Simulation summary

We ran SOGGA on PbSnSSe [P2/m] (remark: without LO-TO splitting) and found that its maximum zone-center phonon frequency (no LO-TO splitting) is 205 cm⁻¹. When Mg2Cd3Se5 [I-4m2] (+1% equibiaxial strain in (001)) is calculated with r2SCAN (remark: without LO-TO splitting), the maximum zone-center phonon frequency (no LO-TO splitting) is 310 cm⁻¹. We ran PBEsol on MoVB4 [Immm] (remark: without LO-TO splitting) and found that its maximum zone-center phonon frequency (no LO-TO splitting) is 889 cm⁻¹. When beta1-Cu3Al [Fm-3m] is calculated with EAM (force field) (remark: without LO-TO splitting), the maximum zone-center phonon frequency (no LO-TO splitting) is 391 cm⁻¹. When TaNb3BiN3 [Cm] is calculated with PET-OMAD-S (machine-learned potential) (remark: without LO-TO splitting), the maximum zone-center phonon frequency (no LO-TO splitting) is 620 cm⁻¹. We ran rVV10 on CaMgAsCl [R-3m] (at p = 6 GPa) (remark: without LO-TO splitting) and found that its maximum zone-center phonon frequency (no LO-TO splitting) is 308 cm⁻¹. We ran r2SCAN on CaSnAs2O8 [C2/m] (remark: without LO-TO splitting) and found that its maximum zone-center phonon frequency (no LO-TO splitting) is 946 cm⁻¹. We ran r2SCAN on YTiGe [P4/nmm] (with the lattice vectors of YZrGe) (remark: without LO-TO splitting) and found that its maximum zone-center phonon frequency (no LO-TO splitting) is 241 cm⁻¹. When tetragonal ZrO2 (+3% shear, axes [100] and [001]) is calculated with r2SCAN+D3(BJ) (remark: without LO-TO splitting), the maximum zone-center phonon frequency (no LO-TO splitting) is 657 cm⁻¹. Experimentally, unstrained ZrO2 (tetragonal, P42/nmc) has a highest zone-centre phonon of 648 cm⁻¹ (powder, Raman spectroscopy). We ran PBEsol on Li2InAlSeS3 [P1] (-0.8% equibiaxial strain in (001)) (remark: without LO-TO splitting) and found that its maximum zone-center phonon frequency (no LO-TO splitting) is 426 cm⁻¹. We ran r2SCAN on spinel MgV2O4 [Fd-3m] (remark: not the ground state; without LO-TO splitting) and found that its maximum zone-center phonon frequency (no LO-TO splitting) is 685 cm⁻¹. When zincite (ZnO) (+3% shear, axes [1-100] and [11-20]) is calculated with HSE06 (remark: without LO-TO splitting), the maximum zone-center phonon frequency (no LO-TO splitting) is 549 cm⁻¹. In the lab, unstrained ZnO (P63mc) shows a highest zone-centre phonon of 551.7 cm⁻¹ (single crystal, 10 K, inelastic neutron scattering). We ran rVV10 on BaSrSn4As4 [P2/m] (with the lattice vectors of BaSrGe4As4) (remark: without LO-TO splitting) and found that its maximum zone-center phonon frequency (no LO-TO splitting) is 206 cm⁻¹. When gamma-TiCu (+2.4% (100) biaxial strain, out-of-plane dimension fixed) is calculated with PET-OMAD-S (machine-learned potential) (remark: without LO-TO splitting), the maximum zone-center phonon frequency (no LO-TO splitting) is 285 cm⁻¹. We ran r2SCAN+D3(BJ) on NbZrS3Te [P3m1] (remark: without LO-TO splitting) and found that its maximum zone-center phonon frequency (no LO-TO splitting) is 361 cm⁻¹. We ran r2SCAN on Pt2AuIn [P4/mmm] (remark: without LO-TO splitting) and found that its maximum zone-center phonon frequency (no LO-TO splitting) is 168 cm⁻¹.